DFT results

With PET-OMat-S (machine-learned potential), we obtain for BiAlPAs in Cc a shear modulus (Hill average) of 22.15 GPa, a Young's modulus (Hill average) of 56.79 GPa, a Poisson's ratio (Hill average) of 0.282, a longitudinal speed of sound in a polycrystal of 3.639 km/s, a transverse speed of sound in a polycrystal of 2.005 km/s and an elastic Debye temperature of 225.2 K.

Calculations on VMn2Tl in Fm-3m (on the lattice of VMn2Al) with MACE-MPA-0 (machine-learned potential) yield a shear modulus (Hill average) of 102.5 GPa, a Young's modulus (Hill average) of 277.9 GPa, an elastic constant C11 of 431.1 GPa, an elastic constant C12 of 264.5 GPa, an elastic constant C44 of 117.8 GPa and a Poisson's ratio (Hill average) of 0.355.

With r2SCAN, we obtain for WO3 in Pm-3m a shear modulus (Hill average) of 138.0 GPa, a Young's modulus (Hill average) of 350.9 GPa, an energy relative to the P4/ncc structure of 39.95 meV/atom, a Poisson's ratio (Hill average) of 0.272 and a longitudinal speed of sound in a polycrystal of 7.910 km/s.

With PET-OMat-S (machine-learned potential), we obtain for MnWSi₂ in Amm2 a shear modulus (Hill average) of 75.47 GPa, a Young's modulus (Hill average) of 201.0 GPa, a Poisson's ratio (Hill average) of 0.332, a longitudinal speed of sound in a polycrystal of 5.666 km/s, a transverse speed of sound in a polycrystal of 2.842 km/s and an elastic Debye temperature of 402.5 K.

Calculations on Ba2AgAuAs2 in P-6m2 with MACE-MPA-0 (machine-learned potential) yield a shear modulus (Hill average) of 30.23 GPa, a Young's modulus (Hill average) of 74.99 GPa, an elastic constant C11 of 105.7 GPa, an elastic constant C12 of 34.52 GPa, an elastic constant C13 of 24.20 GPa and an elastic constant C33 of 68.52 GPa.

Calculations on Co2NiSn2S2 in C2/m with MACE-MPA-0 (machine-learned potential) yield a shear modulus (Hill average) of 53.60 GPa and a Young's modulus (Hill average) of 135.9 GPa.

With PBE+D3(BJ), we obtain for 1T-HfS₂ a shear modulus (Hill average) of 29.01 GPa, a Young's modulus (Hill average) of 70.18 GPa, an elastic constant C11 of 146.8 GPa, an elastic constant C12 of 27.23 GPa and an elastic constant C13 of 8.45 GPa.

With SevenNet-l3i5 (machine-learned potential), we obtain for NaBO₂ in P2₁/c a shear modulus (Hill average) of 18.17 GPa, a Young's modulus (Hill average) of 46.98 GPa, a Poisson's ratio (Hill average) of 0.292, a longitudinal speed of sound in a polycrystal of 5.550 km/s, a transverse speed of sound in a polycrystal of 3.006 km/s and an elastic Debye temperature of 418.6 K.

With PET-OMat-S (machine-learned potential), we obtain for In2Te5 in I4/m a shear modulus (Hill average) of 14.30 GPa, a Young's modulus (Hill average) of 32.55 GPa, an elastic constant C11 of 30.07 GPa, an elastic constant C12 of -4.07 GPa, an elastic constant C13 of 11.68 GPa and an elastic constant C33 of 54.71 GPa.

When Al (Fm-3m) is measured, the shear modulus is 26 GPa (typical value) and the Young's modulus is 69 GPa (wire). With PET-OMat-S (machine-learned potential), we obtain for dhcp Al in P63/mmc a shear modulus (Hill average) of 26.95 GPa, a Young's modulus (Hill average) of 72.38 GPa, an elastic constant C11 of 121.8 GPa, an elastic constant C12 of 56.94 GPa, an elastic constant C13 of 55.42 GPa and an elastic constant C33 of 113.2 GPa.

With PET-OMat-S (machine-learned potential), we obtain for VNiZn in Imm2 a shear modulus (Hill average) of 50.83 GPa, a Young's modulus (Hill average) of 138.0 GPa, a Poisson's ratio (Hill average) of 0.357, a longitudinal speed of sound in a polycrystal of 5.431 km/s, a transverse speed of sound in a polycrystal of 2.559 km/s and an elastic Debye temperature of 369.6 K.

With MACE-MPA-0 (machine-learned potential), we obtain for CoNiCu in I4mm a shear modulus (Hill average) of 78.41 GPa, a Young's modulus (Hill average) of 204.1 GPa, an elastic constant C11 of 300.9 GPa, an elastic constant C12 of 76.19 GPa, an elastic constant C13 of 135.8 GPa and an elastic constant C33 of 246.1 GPa.

In the lab, Si3N4 (Fd-3m) shows a shear modulus of 247.5 GPa (cubic spinel (gamma), ceramic, Brillouin scattering) and a Young's modulus of 583.8 GPa (cubic spinel (gamma), ceramic, Brillouin scattering). With PBEsol, we obtain for cubic Si₃N₄ a shear modulus (Hill average) of 254.7 GPa, a Young's modulus (Hill average) of 599.3 GPa and an energy relative to the P63/m structure of 78.21 meV/atom.

With PBEsol, we obtain for ordered SnS₀.₅Se₀.₅ in P4/mmm (same cell size and shape as Pb₂SSe) a shear modulus (Hill average) of 27.06 GPa, a Young's modulus (Hill average) of 66.55 GPa, an elastic constant C11 of 76.94 GPa, an elastic constant C12 of 38.99 GPa, an elastic constant C13 of 8.03 GPa and an elastic constant C33 of 105.5 GPa.

With PBEsol, we obtain for Sr₂BiFeO₆ in Fm3̄m (remark: not the ground state; doubtful) a shear modulus (Hill average) of 29.84 GPa, a Young's modulus (Hill average) of 83.15 GPa, an elastic constant C11 of 256.9 GPa, an elastic constant C12 of 66.08 GPa, an elastic constant C44 of 9.97 GPa and a Poisson's ratio (Hill average) of 0.393.

With GFN1-xTB (tight binding), we obtain for In₆P₅As in C222 a shear modulus (Hill average) of 23.54 GPa, a Young's modulus (Hill average) of 63.01 GPa, a Poisson's ratio (Hill average) of 0.339, a Vickers hardness (empirical estimate) of 3.554 GPa, a longitudinal speed of sound in a polycrystal of 4.511 km/s and a transverse speed of sound in a polycrystal of 2.229 km/s.